Crystal; Symmetry; Case; measured; Theory; Remark; Volume per atom [Å³/atom]
IrCu3; C2/m; -; -; GGA-PBEsol; -; 12
vanadium gallium sulfide (VGaS2); R-3m; -; -; r²SCAN; -; 18
SrNiCu4; P-6m2; -; -; GGA-PBEsol; -; 15
barium uranium gold sulfide (Ba2UAu2S5); C2/m; -; -; GGA-PBEsol; -; 24
Mg-La-Au-Zn compound MgLaAu2Zn2; C2/m; -; -; r²SCAN; -; 20
SrPdSb3; I4mm; -; -; GGA-PBEsol; -; 27
La-Ga-Al-Sn compound La2GaAl2Sn; P-6m2; P-6m2 chemical order, 25% hetero-pairs; -; GGA-PBEsol; -; 25
CsScS2; P63/mmc; -; -; r²SCAN+SOC; -; 26
cobalt selenide (CoSe); P42/mmc; -; CoSe (P63/mmc): volume = 15.12 Å³/atom (diffraction); GGA-PBEsol; -; 16
AsPO4; I41/a; at 6 GPa; AsPO4 (Pnma) at ambient pressure: volume = 12.71 Å³/atom (diffraction); r²SCAN; -; 10
niobium selenide (Nb2Se); P4/nmm; under biaxial strain of +1% in the (001) plane; unstrained Nb2Se (C2/m): volume = 18.51 Å³/atom (diffraction); GFN1-xTB (tight binding); doubtful: it relaxed to a cell whose proportions differ from the given one's by over 8%; 18
cobalt carbide (Co2C); Pnnm; -; volume = 9.38 Å³/atom (diffraction); GGA-PBEsol; -; 9
Cu2CrSiSe4; Pmn21; +3.6% biaxial strain in the (100) plane; -; GGA-PBEsol; -; 22
Ba2SrCu3As3; R32; R32 order with 42% unlike pairs; -; r²SCAN; -; 24
Fe-Pb compound FePb4; P4/mcc; -; -; MS1; doubtful; 27
Zn2Ga2S2Se3; P-3m1; -; -; HSE06+D3(BJ); -; 20
MnIr2Sn4; R-3m; -; -; HSE12s; "not the ground state; doubtful: it relaxed to a cell whose proportions differ from the given one's by over 8%"; 20
cadmium beryllium telluride (Cd3Be5Te8); R3m; -; -; PET-MAD-S 1.6 (machine-learned potential); -; 27
Fe-Co-Pt compound Fe3CoPt4; C2/m; -; -; GGA-PBEsol; -; 13
Rb2AuCuSe2; C2/m; -; -; SG4; -; 34
bismuth sulfide (BiS2); C2/c; -; -; SevenNet-l3i5 (machine-learned potential); -; 26
Ag2TiS2Te; Cmc21; -; -; r²SCAN; -; 25
SbBi3; Im-3m; -; -; OFR2; -; 32
SbCl5; P21/c; P = 3 GPa; SbCl5 (P21/c) at ambient pressure: volume = 27.27 Å³/atom (diffraction); r²SCAN+D3(BJ); -; 24